Calculated properties

* BaPd$_{2}$Ga [Pmmn, no. 59], neutral Ba vacancy, 32-atom supercell: GGA-PBEsol mean density of states in a window of roughly ±0.4 eV centred on E$_{F}$ 0.397 states/eV per atom
* InAl$_{2}$GaP$_{3}$Sb [Pm, no. 6]: GGA-PBEsol longitudinal wave velocity of the polycrystalline aggregate 5.438 km s⁻¹, transverse sound velocity v$_{t}$ of the polycrystalline aggregate 3.025 km s⁻¹, Debye temperature Θ$_{D}$ from the average sound velocity 349.8 K
* indium trichloride [C2/m, no. 12]: HSE06+D3 unit-cell edge length a 6.462 angstrom, b-axis length 11.19 angstrom, c 6.479 angstrom, ρ 3.318 g/cm³, mean NN distance 2.529 angstrom, conventional unit-cell parameter β 109.0 deg [experiment: a = 6.415, b = 11.09, c = 6.292 Å (229.99 K, X-ray diffraction, on the paper's own axes), density = 3.46 g/cm³ (298 K)]
* Ti$_{4}$Co$_{7}$Ge$_{6}$ [Im-3m, no. 229], substitutional Zn on the Co site (4-fold site), site fraction 1/14: optB88-vdW mean density of states in a window of roughly ±0.4 eV centred on E$_{F}$ 0.774 states/eV per atom
* PdNi$_{4}$, (110)-cut slab, roughly 8 Å in thickness, corresponding to a {210} face of the cubic parent: HSE mean density of states in a window of roughly ±0.2 eV centred on E$_{F}$ 0.225 states/eV per atom, spin polarisation near the Fermi level -4.45 %, largest on-site spin moment 1.110 Bohr magnetons
* YIn$_{2}$SnSe$_{4}$ [P2/m, no. 10], neutral Sn antisite on the In site (site 1 of 2), 32-atom supercell: optPBE-vdW mean density of states in a window of roughly ±0.4 eV centred on E$_{F}$ 0.275 states/eV per atom
* Li$_{2}$MgZnN$_{2}$ [R3m, no. 160], neutral Zn antisite on the N site (next to 4 Li, 3 Mg and 1 Zn), 24-atom supercell: GGA-PBEsol (remark: doubtful) total magnetic moment per cell 0.458 Bohr magnetons, largest on-site spin moment 0.065 Bohr magnetons
* Ti$_{4}$P$_{3}$ [I-43d, no. 220], substitutional S on the P site, site fraction 1/12: r2SCAN+SOC ΔE$_{sub}$ 0.0 eV
* BaGa$_{2}$B$_{2}$O$_{7}$ [R32, no. 155]: mTASK computed VBM–CBM gap 6.7 eV
* Pd$_{4}$Au$_{3}$Sn$_{2}$(010) surface [C2/m, no. 12], 4.1 Å thick layer: HSE work function Φ 4.8 eV
* hexagonal WSi2 [P6222], Rh substituting for W, 1 in 9: HSE ΔE$_{sub}$ 0.8 eV
* SbAs$_{3}$ [Fdd2, no. 43]: r2SCAN+D3(BJ) ρ 6.105 g/cm³, mean NN distance 2.524 angstrom, unit-cell edge length a 7.673 angstrom, b-axis length 11.29 angstrom, c 8.705 angstrom, mean Sb–neighbor distance (6 nearest neighbors) 2.912 angstrom
* LaPt$_{2}$Ge(100) surface [Pnma, no. 62], 7.6 Å thick layer: r²SCAN mean NN distance 2.593 angstrom, slab thickness between the outermost nuclei 6.276 angstrom, smallest interatomic separation 2.460 angstrom
* MnPt$_{7}$Si$_{2}$ [I4/mmm, no. 139]: PET-OMat-S (machine-learned potential) (remark: not the ground state) G$_{H}$ 74.18 GPa, Young's modulus E in the Hill approximation 197.9 GPa, elastic stiffness coefficient c$_{11}$ 278.7 GPa, elastic stiffness coefficient c$_{12}$ 168.0 GPa, elastic stiffness coefficient c$_{13}$ 151.8 GPa, elastic stiffness coefficient c$_{33}$ 286.5 GPa
* TaMo [C2/m], (010) surface, 9.0 Å film: HISS+SOC (remark: doubtful: it includes the strain energy of another functional's geometry) surface energy γ 3.2 J m⁻²
* K$_{2}$NbSnO$_{6}$ [Fm-3m, no. 225], neutral Sn vacancy, 40-atom cell, chemical potentials of the pure elements: r2SCAN+rVV10 formation energy E$_{f}$ 9.6 eV
* CdAlAsSe [R3m, no. 160], substitutional Sn on the Al site, site fraction 1/7: HSE computed widest gap in the density of states around E$_{F}$ 1.468 eV, computed electronic gap between occupied and empty levels 0.000 eV
* NiAs-type SnCu [P63/mmc], Au substituting for Cu, 1 in 16: r²SCAN unit-cell edge length a 4.151 angstrom, c 5.068 angstrom, average distance from the dopant site to its 8 nearest neighbors 2.750 angstrom, volume change per atom 1.552 %
* WRh$_{8}$, (110)-cut slab, t$_{film}$ ≈ 11 Å, surface ∥ parent {100}_cubic, outermost Rh → Co: GGA-PBEsol magnetic moment per atom 0.6 μB/atom
* MgGa$_{5}$O$_{8}$ [F-43m, no. 216]: GGA-PBEsol average volume per atom 11 A^3/atom
* IrPtGe [F-43m, no. 216]: HSE mean density of states in a window of roughly ±0.4 eV centred on E$_{F}$ 0.275 states/eV per atom
* TbPt2In [P63/mmc]: GGA-PBEsol mean density of states in a window of roughly ±0.2 eV centred on E$_{F}$ 2.416 states/eV per atom, spin polarisation near the Fermi level -79.06 %, largest on-site spin moment 5.943 Bohr magnetons
* BaScZn2 [P4/mmm], (110) surface, 10.0 Å film: r²SCAN computed VBM–CBM gap 0.0 eV
* Mg$_{4}$Ag$_{5}$Sn(110) surface [P4/mmm, no. 123], 7.2 Å thick layer: HSE work function Φ 4.0 eV